Simulation summary

## V3Fe4 in I4/mmm
DFT (PBEsol) results
remark: doubtful
length of lattice vector a: 2.877 Å
unit-cell edge length c: 19.62 Å
crystal density: 7.692 g/cm^3
average distance from each atom to its closest neighbor: 2.445 Å
minimum first-shell distance around Fe: 2.439 Å
distance from Fe to its farthest first-shell neighbor: 2.905 Å

## Fe$_{6}$GaGe in P$\bar{6}$m2, No. 187
r2SCAN meta-GGA results
length of lattice vector a: 5.171 Å
unit-cell edge length c: 4.224 Å
crystal density: 8.105 g/cm^3
average distance from each atom to its closest neighbor: 2.508 Å
minimum first-shell distance around Ge: 2.586 Å
distance from Ge to its farthest first-shell neighbor: 2.620 Å

## Ba$_{2}$CdN$_{2}$ in I4/mmm, No. 139, [110] axis strained uniaxially by -0.5%
r2SCAN meta-GGA results
length of lattice vector a: 4.172 Å
unit-cell edge length c: 13.81 Å
crystal density: 5.735 g/cm^3
average distance from each atom to its closest neighbor: 2.281 Å
minimum first-shell distance around Ba: 2.616 Å
distance from Ba to its farthest first-shell neighbor: 2.616 Å

## ordered In$_{0.5}$Ga$_{0.5}$Te in I222, No. 23, at 0.5 GPa
r2SCAN meta-GGA results
length of lattice vector a: 6.963 Å
lattice parameter b: 8.308 Å
unit-cell edge length c: 8.411 Å
crystal density: 6.003 g/cm^3
average distance from each atom to its closest neighbor: 2.877 Å
minimum first-shell distance around Ga: 2.656 Å

## Ba2SrV2O8 in R-3m
HSE06 hybrid DFT results
length of lattice vector a: 5.766 Å
unit-cell edge length c: 20.95 Å
crystal density: 4.890 g/cm^3
average distance from each atom to its closest neighbor: 1.898 Å

## Hf2TaCo9 in R-3m, +1.5% biaxial strain in the (0001) plane
r2SCAN meta-GGA results
length of lattice vector a: 4.749 Å
unit-cell edge length c: 22.98 Å
crystal density: 11.86 g/cm^3
average distance from each atom to its closest neighbor: 2.422 Å
minimum first-shell distance around Ta: 2.742 Å
distance from Ta to its farthest first-shell neighbor: 3.148 Å

## Ti$_{5}$CrMn$_{6}$ in Immm, No. 71, [010] axis strained uniaxially by +1.5%
r2SCAN meta-GGA results
length of lattice vector a: 4.139 Å
lattice parameter b: 5.958 Å
unit-cell edge length c: 12.36 Å
crystal density: 6.764 g/cm^3
average distance from each atom to its closest neighbor: 2.499 Å
minimum first-shell distance around Ti: 2.498 Å

## Cd3Zn2S5 in I-4m2
r2SCAN meta-GGA results
length of lattice vector a: 3.992 Å
unit-cell edge length c: 28.78 Å
crystal density: 4.550 g/cm^3
average distance from each atom to its closest neighbor: 2.429 Å

## V$_{10}$NbW in C2/m, No. 12, C2/m ordering
r2SCAN meta-GGA results
length of lattice vector a: 8.574 Å
lattice parameter b: 6.063 Å
unit-cell edge length c: 6.757 Å
crystal density: 7.835 g/cm^3
average distance from each atom to its closest neighbor: 2.553 Å

## PbCd$_{4}$Se$_{5}$ in Imm2, No. 44, [001] axis strained uniaxially by -1.5%
HSE06 hybrid DFT results
length of lattice vector a: 4.402 Å
lattice parameter b: 22.82 Å
unit-cell edge length c: 6.146 Å
crystal density: 5.658 g/cm^3
average distance from each atom to its closest neighbor: 2.686 Å
minimum first-shell distance around Se: 2.653 Å

## Ge9Si7 in P3m1
r2SCAN meta-GGA results
length of lattice vector a: 3.926 Å
unit-cell edge length c: 25.78 Å
crystal density: 4.103 g/cm^3
average distance from each atom to its closest neighbor: 2.394 Å

## BaSrRhH$_{5}$ in Imm2, No. 44, [100] axis strained uniaxially by +1.2%
HSE06 hybrid DFT results
length of lattice vector a: 5.441 Å
lattice parameter b: 5.575 Å
unit-cell edge length c: 7.943 Å
crystal density: 4.589 g/cm^3
average distance from each atom to its closest neighbor: 1.962 Å
minimum first-shell distance around Rh: 1.678 Å

## SrNiTeO$_{6}$ in P312, No. 149
r2SCAN meta-GGA results
length of lattice vector a: 5.014 Å
unit-cell edge length c: 5.462 Å
crystal density: 5.164 g/cm^3
average distance from each atom to its closest neighbor: 1.954 Å

## ordered Ta$_{4}$CoAl$_{0.5}$Ga$_{0.5}$ in P422, No. 89, biaxially strained by -2% in the (001) plane
r2SCAN meta-GGA results
length of lattice vector a: 6.114 Å
unit-cell edge length c: 5.071 Å
crystal density: 14.56 g/cm^3
average distance from each atom to its closest neighbor: 2.541 Å
minimum first-shell distance around Ga: 2.535 Å
distance from Ga to its farthest first-shell neighbor: 2.715 Å

## TlSeS in P2$_{1}$/c, No. 14
rev-vdW-DF2 results
remark: doubtful: the cell's symmetry or starting geometry may have kept it from a lower structure
length of lattice vector a: 5.302 Å
lattice parameter b: 9.298 Å
unit-cell edge length c: 7.091 Å
crystal density: 5.994 g/cm^3
average distance from each atom to its closest neighbor: 2.528 Å
β (conventional cell): 90.95 °

## In2Al4As5Sb in P3m1
r2SCAN meta-GGA results
length of lattice vector a: 4.160 Å
unit-cell edge length c: 20.61 Å
crystal density: 4.484 g/cm^3
average distance from each atom to its closest neighbor: 2.510 Å

## Ti$_{4}$Cu$_{3}$ in I4/mmm, No. 139
r2SCAN meta-GGA results
length of lattice vector a: 3.034 Å
unit-cell edge length c: 22.28 Å
crystal density: 6.188 g/cm^3
average distance from each atom to its closest neighbor: 2.621 Å

## Y$_{6}$As$_{2}$SbBi$_{3}$ in C2/m, No. 12, at 4 GPa
r2SCAN meta-GGA results
length of lattice vector a: 18.59 Å
lattice parameter b: 4.247 Å
unit-cell edge length c: 8.552 Å
crystal density: 7.248 g/cm^3
average distance from each atom to its closest neighbor: 2.945 Å
minimum first-shell distance around Sb: 3.000 Å

## Ir$_{2}$Ni in P$\bar{3}$m1, No. 164, biaxially strained by +0.75% in the (11$\bar{2}$0) plane
r2SCAN meta-GGA results
length of lattice vector a: 2.693 Å
unit-cell edge length c: 6.382 Å
crystal density: 18.47 g/cm^3
average distance from each atom to its closest neighbor: 2.582 Å
minimum first-shell distance around Ir: 2.582 Å
distance from Ir to its farthest first-shell neighbor: 2.733 Å

## Na$_{2}$YBiO$_{4}$ in P2/m, No. 10
DFT (PBEsol) results
length of lattice vector a: 5.907 Å
lattice parameter b: 3.435 Å
unit-cell edge length c: 5.993 Å
crystal density: 5.912 g/cm^3
average distance from each atom to its closest neighbor: 2.358 Å
β (conventional cell): 109.6 °

## Sr$_{2}$Ge$_{3}$O$_{8}$ in C2/m, No. 12
HSE06 hybrid DFT results
length of lattice vector a: 11.77 Å
lattice parameter b: 5.975 Å
unit-cell edge length c: 4.968 Å
crystal density: 5.268 g/cm^3
average distance from each atom to its closest neighbor: 1.952 Å
β (conventional cell): 109.9 °

## MoSe2 in P-6m2, at 2 GPa
HSE06+D3 results
length of lattice vector a: 3.241 Å
unit-cell edge length c: 19.56 Å
crystal density: 7.108 g/cm^3
average distance from each atom to its closest neighbor: 2.498 Å
minimum first-shell distance around Mo: 2.498 Å
distance from Mo to its farthest first-shell neighbor: 2.499 Å
measured: MoSe2 (2H, P63/mmc) at ambient pressure: density 6.9 g/cm³

## C$_{4}$H$_{10}$N$_{2}$O$_{4}$ in Pccn, No. 56
r²SCAN+D3(BJ) results
length of lattice vector a: 7.620 Å
lattice parameter b: 8.540 Å
unit-cell edge length c: 10.22 Å
crystal density: 1.499 g/cm^3
average distance from each atom to its closest neighbor: 1.119 Å
minimum first-shell distance around O: 1.247 Å
measured: a = 7.782, b = 8.642, c = 10.23 Å (293 K, diffraction, on the paper's own axes)

## HfZr$_{2}$CoNi$_{2}$Al$_{3}$ in Amm2, No. 38, biaxially strained by -1% in the (001) plane
r2SCAN meta-GGA results
length of lattice vector a: 3.476 Å
lattice parameter b: 11.64 Å
unit-cell edge length c: 6.887 Å
crystal density: 7.369 g/cm^3
average distance from each atom to its closest neighbor: 2.544 Å
minimum first-shell distance around Al: 2.408 Å